We ran r²SCAN on Pb2ZrS4 in Pbam and found that its E_form is -1.1 eV atom⁻¹. When GaV3O9 in #15 is calculated with Boltzmann equation in the hybrid HSE06, the mean relative phonon linewidth at room temperature (HSE06) is 8.1 %. When Ag2IrO4 in #12 is calculated with r²SCAN, the bulk modulus K is 116 GPa. We ran r²SCAN on AgMgGaSe3 in #8 and found that its ε_∞ (r2SCAN) is 6.30. When chalcopyrite BeSnAs2 is calculated with HSE, the E_form is -0.2 eV atom⁻¹. When BaMgSi in #62 is calculated with HSE, the cell volume per atom is 28 Å^3/atom. Measurements on BaMgSi (P4/nmm) find a volume of 27.88 Å³/atom (diffraction). When BaGe4O9 in #150 is calculated with MPB, on r2SCAN with the gap of HSE06, the minimum wavelength for anomalous GVD in a waveguide is 608 nm. When ordered Sc0.5Ga0.5N in #33 is calculated with r2SCAN with independent particles and HSE06's gap, at 589 nm, the refractive-index anisotropy Δn at 589 nm (when below the direct energy gap) is 0.017 and the real part of the refractive index at 589 nm (provided the direct gap exceeds the photon energy) is 2.41. We ran r2SCAN+rVV10 on a (1 1 2) slab of CaAuIn2 in #63 and found that its WF is 3.9 eV. When AgCd2GaS4 in Pmn21 is calculated with r2SCAN's bands fitted to HSE06's (with spin-orbit coupling), the E_g used (HSE06+SOC) is 2.23 eV. We ran Boltzmann equation in the hybrid HSE06 on Sr3SbBO3 in #194 and found that its fraction of the lattice thermal conductivity due to wave-like tunneling at room temperature with the HSE06 hybrid functional is 5.87 %, its ratio of maximum to minimum directional lattice thermal conductivity at room temperature from the Boltzmann transport equation with HSE06 is 1.02, its lowest principal lattice thermal conductivity (LTC) at room temperature from an HSE06 phonon BTE calculation is 2.53 W m-1 K-1, its mean relative phonon linewidth at room temperature (HSE06) is 2.5 % and its average lattice thermal conductivity at room temperature from the Boltzmann transport equation (HSE06) is 2.56 W m-1 K-1. We ran HSE on Cu2CdSnSeS3 in #8 and found that its birefringence at 248 nm from the HSE06 band structure is 0.121 and its n(248 nm, HSE06) is 2.90.